Computed values

We ran r2SCANh on TaVO5 in P21/c and found that its volume per atom is 11.1 Å³ per atom. Experimentally, TaVO5 (Pnma) has a volume of 16.19 Å³/atom (diffraction).
We ran GGA-PBEsol on Si₃N₄ (trisilicon tetranitride) in C2/m and found that its volume per atom is 11.2 Å³ per atom. Experiment gives Si3N4 (P63/m) a volume of 10.39 Å³/atom (200 K, diffraction).
When Ta2CSe in P-3m1 is calculated with r2SCAN meta-GGA, the volume per atom is 16.2 Å³ per atom.
When Mg₂TiB₄ in R3̄m is calculated with r2SCAN meta-GGA, the volume per atom is 10.8 Å³ per atom.
We ran r2SCAN meta-GGA on Sr₃PtZr₂O₉ in P2₁/c and found that its volume per atom is 13.3 Å³ per atom.
We ran r2SCAN meta-GGA on SmTc₂Si₂ in I4/mmm (nonmagnetic calculation) and found that its volume per atom is 17.5 Å³ per atom.
We ran B3LYP on Bi₅TiSi₅BO₂₁ in P1 and found that its volume per atom is 13.3 Å³ per atom.
When Pd₅Cu₂Ga in Pbam is calculated with r2SCAN meta-GGA, the volume per atom is 13.9 Å³ per atom.
When Cu₉Al in Pbcm is calculated with GGA-PBEsol, the volume per atom is 11.7 Å³ per atom.
When SrLa₂₃V₇BO₄₈ in Pm is calculated with HSE06 hybrid DFT, the volume per atom is 15.8 Å³ per atom.
We ran r2SCAN meta-GGA on BaLa₅Al₂N₂ in P4/mmm and found that its volume per atom is 27.6 Å³ per atom.
When La₃Sb₂Se₃ in P4/nmm is calculated with r2SCAN meta-GGA, the volume per atom is 28.7 Å³ per atom.
We ran r2SCAN meta-GGA on InGaAs2 in I-42d and found that its volume per atom is 25.5 Å³ per atom.
We ran r2SCAN meta-GGA on WAlSi in P4/nmm and found that its volume per atom is 14.3 Å³ per atom.
When Rb₂Nb₅O₈ in P4/mmm is calculated with r2SCAN meta-GGA, the volume per atom is 14.4 Å³ per atom.
We ran GGA-PBEsol on HfRe in Pm-3m and found that its volume per atom is 17.0 Å³ per atom.